First-principles data

Formula; Space group; Functional; Calculated energy gap [eV]; expt.
GeLi2O6Te; R3, no. 146; HSE06; 5.26; band gap = 4.65 eV (powder, diffuse reflectance)
BiHf2NaO6; Imm2, no. 44; evGW0; 4.86; -
Co3In2Sn2; Immm, no. 71; r2SCAN; 0.00; -
AgAlTe2; I-42d; HSE06; 2.09; band gap = 2.27 eV
Ni6SnTe2; I4mm, no. 107; r2SCAN; 0.00; -
B2BiO6Y; R-3, no. 148; HSE06; 5.16; -
AlCuHg2S4; I-42m, no. 121; HSE06; 1.41; -
CrMgO4; C2/m, no. 12; HSE06; 3.78; -
LiUO2(PO4)·4H2O; P4/n, no. 85; HSE06; 4.86; -
InGaAl2O6; C2/c; r2SCAN; 2.48; -
S3Tl2; Cmc21, no. 36; GW (G0W0@r2SCAN); 1.51; -
Al2SiO5; Pnnm; HSE06; 6.86; band gap = 9.2 eV (andalusite, 300 K, normal-incidence specular reflectance)
Ag3F6Ni; P21/c, no. 14; r2SCANh; 1.19; -
bridgmanite (MgO3Si); -; HSE06; 7.95; MgO3Si (enstatite, Pbca): band gap = 8.8 eV (300 K, normal-incidence specular reflectance)
K2BaSb2O7; I4/mmm; HSE06; 1.73; -
Sr3(AsO4)2; R-3m; HSE06; 6.17; -
trirutile-type NiO6Ta2; -; r2SCAN; 2.78; -
C4HN5; P21/c, no. 14; evGW0; 7.29; -
Ga2K2O7Sb2; P-3m1, no. 164; r2SCAN; 3.71; -
Ag2S3Si; P21/c, no. 14; r2SCAN; 1.85; -
Mg8V5O16; C2/m; HSE06; 1.91; -
BaInPd2; Pmmn, no. 59; LDA; 0.00; -
Co3Ga2Ge; Cmmm, no. 65; r2SCAN; 0.00; -
CsF7Sc2; Cmmm, no. 65; HSE06; 7.97; -